Computed values

compound & space group & case & method & remark & result & experiment \\
\hline
orthorhombic GeS & Pnma & - & rev-vdW-DF2 & - & hole effective mass (harmonic mean over directions) 0.522 m_e & hole mass = 2.44 m_e (orthorhombic layered, along c, 77 K, ARPES) \\
BC8 carbon & - & biaxial ε∥ = +1.2%, (110) plane & PBE0@PBE & - & calculated Eg (direct) 4.333 eV & unstrained C (diamond, Fd-3m): smallest direct gap = 7.4 eV (single crystal, 300 K, type IIa, optical) \\
Ag5FBr4 & I4/mmm & - & DFT-PBEsol & - & mean atomic volume 22.6 Å³/atom & - \\
zinc silicon nitride (ZnSiN2) & R3m & - & revTPSS & - & electron band mass 0.23 m_e & - \\
ordered HgSe0.5Te0.5 & R3m & - & MACE-MPA-0 (machine-learned potential) & - & ΔHf -0.19 eV atom⁻¹ & - \\
copper monotelluride (CuTe) & - & two-dimensional structure, +0.5% in-plane biaxial strain & PET-OMAD-S (machine-learned potential) & - & wavenumber of the lowest-lying optical phonon at the Brillouin zone centre (negative if imaginary) 63.68 cm⁻¹ & - \\
NbW2MoSe8 & Imm2 & +2.25% biaxial strain in the (010) plane, other dimensions held & PBE+D3(BJ) & doubtful & density of states within about 0.4 eV of the Fermi energy 0.273 states/eV per atom & - \\
alpha′-Ag3In & Pm-3m & - & optB88-vdW & - & mean atomic volume 19.0 Å³/atom & volume = 17.79 Å³/atom (diffraction) \\
CoNiSi2Sb2 & R3m & using the CoNiSi2As2 cell parameters & DFT (LDA) & - & calculated Eg 0.00 eV & - \\
ordered CsNbI1.5Br1.5 & Amm2 & biaxial ε∥ = +0.5%, (001) plane & DFT (LDA) & - & elastic strain energy 0.208 meV atom⁻¹; half-trace of the in-plane stress tensor (compression negative) 0.206 GPa & - \\
ordered Cd0.25Mg0.75S0.625Se0.375 & P3m1 & - & PET-OMat-S (machine-learned potential) & - & ΔHf -1.17 eV atom⁻¹ & - \\
SnGeSeTe & Pmm2 & - & DFT-PBEsol & - & mean atomic volume 27.3 Å³/atom & - \\
ruthenium nickel silicide (RuNi2Si6) & P-3m1 & - & PET-OMat-S (machine-learned potential) & without LO-TO splitting & highest Γ-point phonon frequency 365 cm⁻¹ & - \\
Au2ClI & Amm2 & - & rev-vdW-DF2 & - & ΔHf -0.02 eV atom⁻¹ & - \\
Ag2Cu3NiSn2 & Pm & - & MACE-MPA-0 (machine-learned potential) & - & wavenumber of the lowest-lying optical phonon at the Brillouin zone centre (negative if imaginary) 51.86 cm⁻¹ & - \\
TiSiO4 & Cmmm & -0.75% biaxial strain in the (010) plane & DFT-PBE & - & elastic strain energy 2.456 meV atom⁻¹; half-trace of the in-plane stress tensor (compression negative) -5.631 GPa & - \\
strontium zirconium tin oxide (Sr2ZrSnO6) & I4/m & - & vdW-DF & - & mean atomic volume 14.5 Å³/atom & - \\
lithium tantalum osmium sulfide (Li2TaOsS6) & R3 & - & DFT-PBE & doubtful: the k-mesh, or the interpolation on it, may be too coarse & density of states at the Fermi energy 0.737 states/eV per atom & - \\
Cs2FeS2O8 & R-3m & - & PBE+U & - & net spin moment 0.00 μ_B/atom & - \\
ordered Ge0.25Si0.75 & Pmc2_1 & - & PET-MAD-S 1.6 (machine-learned potential) & - & wavenumber of the lowest-lying optical phonon at the Brillouin zone centre (negative if imaginary) 81.82 cm⁻¹ & - \\
GeSi2 & P-3m1 & under uniaxial strain of -2.4% in the [1-100] direction & rSCAN & - & electron band mass 0.28 m_e & - \\
MoVS3Te & P3m1 & -1.2% biaxial strain in the (0001) plane & DFT (LDA) & doubtful: the average over energy may be far from the value at the Fermi level itself, and can even change the other way & density of states within about 0.2 eV of the Fermi energy 0.591 states/eV per atom; spin polarization near the Fermi level -18.36 % & - \\
STO (SrTiO3) & R3m & - & rigid-ion Morse (force field) & - & relative energy vs. the Pm-3m polymorph 0.00 meV atom⁻¹ & - \\
PtCoO2 & R-3m & - & DFT-PBE & - & density of states within about 0.2 eV of the Fermi energy 0.205 states/eV per atom & - \\
MgCu2-type CaAl2 & - & - & vdW-DF-cx & - & ΔHf -0.39 eV atom⁻¹ & formation enthalpy = -100 kJ/mol \\
kyanite (Al2SiO5) & P-1 & - & rigid-ion Morse (force field) & - & mean atomic volume 9.1 Å³/atom & volume = 9.14 Å³/atom (diffraction) \\
scandium indium gallium oxide (ScInGa2O6) & Cm & - & DFT-PBEsol & - & shortest O–neighbor distance in the first coordination shell 1.871 angstrom; largest O–ligand distance in the first coordination shell 2.208 angstrom & - \\
hafnium titanium nitride (HfTi6N7) & I4/mmm & (001) biaxial strain, ε∥ = +2%, ε⊥ = 0 & DFT-r2SCAN & - & density of states within about 0.4 eV of the Fermi energy 0.433 states/eV per atom; elastic strain energy 16.32 meV atom⁻¹; half-trace of the in-plane stress tensor (compression negative) 12.86 GPa & - \\
Y-Cd compound YCd & Pm-3m & - & DFT-PBEsol & - & crystallographic density Dx 6.663 g/cm^3; mean NN distance 3.194 angstrom; lattice constant a 3.688 angstrom; average Cd-site bond length (8 nearest neighbors) 3.194 angstrom & a = 3.719 Å (diffraction) \\
gallium aluminum tungsten oxide (GaAlWO6) & P-42_1m & biaxial ε∥ = +0.5%, (001) plane & DFT-PBE & - & elastic strain energy 0.383 meV atom⁻¹; half-trace of the in-plane stress tensor (compression negative) 1.768 GPa & - \\
potassium bismuth titanium oxide (KBiTi2O6) & P4/mmm & - & DFT-PBEsol & - & ΔHf -2.50 eV atom⁻¹ & - \\
cadmium manganese chloride (CdMnCl4) & - & two-dimensional structure, +2% in-plane uniaxial strain perpendicular to the shortest lattice vector, other dimensions fixed & DFT-PBEsol & - & largest single-site spin moment (m_max) 4.329 μB; elastic strain energy 1.078 meV atom⁻¹; σ2D (uniaxial, tensile positive) 0.632 N/m & - \\